First-principles data

Q: What does r²SCAN give for Zn2NiIr2OsTa2 (space group No. 21) (at 5 GPa)?
A: The lattice constant a is 5.804 Å, the lattice constant b is 17.33 Å, the lattice constant c is 6.790 Å, the density is 16.43 g/cm³, the mean distance to the nearest neighbour is 2.635 Å and the shortest distance from Zn to its first shell of neighbours is 2.619 Å.

Task: estimate the r²SCAN result for NbTaVN3 (space group No. 156) (at 12 GPa).
Answer: lattice constant a 3.019 Å, lattice constant c 7.401 Å, density 10.43 g/cm³, mean distance to the nearest neighbour 2.115 Å, shortest distance from N to its first shell of neighbours 2.071 Å and longest distance from N to its first shell of neighbours 2.199 Å

Q: What does HSE06+D3 give for Kr (space group P63/mmc) (at 2 GPa)?
A: The lattice constant a is 3.776 Å, the lattice constant c is 6.169 Å, the density is 3.653 g/cm³, the mean distance to the nearest neighbour is 3.776 Å, the shortest distance from Kr to its first shell of neighbours is 3.776 Å and the longest distance from Kr to its first shell of neighbours is 3.777 Å.
Experimentally, Kr (P63/mmc) has a = 4 Å (film, 26 K). Experimentally, Kr (solid, Fm-3m) at ambient pressure has a density of 2.82 g/cm³ (solid state).

Task: estimate the r²SCAN result for MnCoY2CSi2 (space group No. 8).
Answer: lattice constant a 10.58 Å, lattice constant b 3.927 Å, lattice constant c 6.751 Å, density 5.530 g/cm³, mean distance to the nearest neighbour 2.147 Å and β of the conventional cell 129.6 °

Q: What does GGA-PBEsol give for Al2Co2Ti (space group No. 160) (-2% [0001] uniaxial strain)?
A: The lattice constant a is 2.762 Å, the lattice constant c is 29.38 Å, the density is 5.641 g/cm³, the mean distance to the nearest neighbour is 2.440 Å, the shortest distance from Co to its first shell of neighbours is 2.438 Å and the longest distance from Co to its first shell of neighbours is 2.762 Å.

Q: What does GGA-PBEsol give for Zn2Pt2La (space group No. 123)?
A: The lattice constant a is 4.122 Å, the lattice constant c is 5.628 Å, the density is 11.46 g/cm³ and the mean distance to the nearest neighbour is 2.676 Å.

Q: What does r²SCAN give for V2MoO8 (space group Cmm2) (-1% biaxial strain in the (010) plane)?
A: The lattice constant a is 3.619 Å, the lattice constant b is 19.32 Å, the lattice constant c is 4.032 Å, the density is 3.839 g/cm³, the mean distance to the nearest neighbour is 1.726 Å and the shortest distance from V to its first shell of neighbours is 1.601 Å.
Experiment gives V2MoO8 (Cmm2) a = 3.62, b = 19.4, c = 4.13 Å (diffraction, on the paper's own axes).

Q: What does r²SCAN give for Fe2MgSr3O9 (space group No. 164) ((0001)-plane biaxial strain: -3%)?
A: The lattice constant a is 5.254 Å, the lattice constant c is 6.791 Å, the density is 5.552 g/cm³, the mean distance to the nearest neighbour is 1.989 Å, the shortest distance from Fe to its first shell of neighbours is 1.778 Å and the longest distance from Fe to its first shell of neighbours is 1.910 Å.

Task: estimate the HSE06+D3 result for C26H16O2 (space group No. 14) (at 1 GPa).
Answer: lattice constant a 17.34 Å, lattice constant b 7.198 Å, lattice constant c 6.536 Å, density 1.486 g/cm³, mean distance to the nearest neighbour 1.162 Å and shortest distance from H to its first shell of neighbours 1.076 Å
In experiments on C26H16O2 (P21/c), a = 17.914, b = 7.661, c = 6.658 Å (single crystal, 296 K, single-crystal X-ray diffraction, on the paper's own axes).

Task: estimate the r²SCAN result for YBiO3 (space group P-3m1).
Answer: lattice constant a 3.740 Å, lattice constant c 11.96 Å, density 7.930 g/cm³ and mean distance to the nearest neighbour 2.331 Å

Q: What does r2SCAN+D3(BJ) give for C8H10N2 (space group No. 14) (at 6 GPa)?
A: The lattice constant a is 6.039 Å, the lattice constant b is 6.175 Å, the lattice constant c is 8.101 Å, the density is 1.614 g/cm³, the mean distance to the nearest neighbour is 1.100 Å and the shortest distance from C to its first shell of neighbours is 1.086 Å.

Task: estimate the HSE result for SrLa2SnO6 (space group R3) (-1% biaxial strain in the (0001) plane).
Answer: lattice constant a 5.927 Å, lattice constant c 15.45 Å, density 6.149 g/cm³, mean distance to the nearest neighbour 2.172 Å, shortest distance from La to its first shell of neighbours 2.323 Å and longest distance from La to its first shell of neighbours 2.579 Å

Q: What does r²SCAN give for GaAlNa4F10 (space group No. 12)?
A: The lattice constant a is 6.467 Å, the lattice constant b is 10.15 Å, the lattice constant c is 6.487 Å, the density is 3.163 g/cm³, the mean distance to the nearest neighbour is 1.954 Å and the β of the conventional cell is 110.9 °.

Task: estimate the r²SCAN result for WTa3B4 (space group No. 8) (Cm ordered phase).
Answer: lattice constant a 6.513 Å, lattice constant b 6.280 Å, lattice constant c 4.605 Å, density 14.52 g/cm³ and mean distance to the nearest neighbour 2.129 Å

Task: estimate the r²SCAN result for Al4CuCo5 (space group No. 123) (at 10 GPa).
Answer: lattice constant a 2.790 Å, lattice constant c 13.80 Å, density 7.208 g/cm³, mean distance to the nearest neighbour 2.400 Å, shortest distance from Al to its first shell of neighbours 2.391 Å and longest distance from Al to its first shell of neighbours 2.794 Å

Task: estimate the r²SCAN result for CrMo2WC4 (space group No. 25) (Pmm2-ordered, unlike-pair fraction 44%).
Answer: lattice constant a 2.881 Å, lattice constant b 5.546 Å, lattice constant c 4.969 Å, density 9.953 g/cm³ and mean distance to the nearest neighbour 2.136 Å

Q: What does GGA-PBEsol give for MnIr5 (space group No. 6) (at 4 GPa) (remark: doubtful: a label or description may not fit the structure that was computed)?
A: The lattice constant a is 2.698 Å, the lattice constant b is 4.304 Å and the lattice constant c is 7.108 Å.

Task: estimate the r²SCAN result for Al5Ni4Ta (space group No. 123).
Answer: lattice constant a 2.866 Å, lattice constant c 15.41 Å, density 7.224 g/cm³ and mean distance to the nearest neighbour 2.511 Å

Task: estimate the r²SCAN result for Pb3MgS3Se (space group No. 160) ((0001)-plane biaxial strain: +1.5%).
Answer: lattice constant a 4.166 Å, lattice constant c 40.55 Å, density 6.711 g/cm³, mean distance to the nearest neighbour 2.903 Å, shortest distance from S to its first shell of neighbours 2.751 Å and longest distance from S to its first shell of neighbours 3.006 Å

Q: What does r²SCAN give for Al3In5As4Sb4 (space group No. 160)?
A: The lattice constant a is 4.374 Å, the lattice constant c is 85.71 Å, the density is 5.058 g/cm³ and the mean distance to the nearest neighbour is 2.617 Å.

Q: What does HSE give for Y2SO6 (space group No. 121)?
A: The lattice constant a is 3.999 Å, the lattice constant c is 14.17 Å, the density is 4.483 g/cm³ and the mean distance to the nearest neighbour is 1.813 Å.

Q: What does r²SCAN give for SnAuAs (space group No. 5)?
A: The lattice constant a is 7.825 Å, the lattice constant b is 6.537 Å, the lattice constant c is 6.649 Å, the density is 8.583 g/cm³, the mean distance to the nearest neighbour is 2.555 Å and the β of the conventional cell is 117.3 °.

Task: estimate the r²SCAN result for Hf3PdCoSi4 (space group No. 8).
Answer: lattice constant a 9.716 Å, lattice constant b 3.971 Å, lattice constant c 7.708 Å, density 9.661 g/cm³, mean distance to the nearest neighbour 2.431 Å and β of the conventional cell 110.0 °

Q: What does r²SCAN give for Y2AsSb (space group No. 194)?
A: The lattice constant a is 4.236 Å, the lattice constant c is 14.18 Å, the density is 5.644 g/cm³ and the mean distance to the nearest neighbour is 2.979 Å.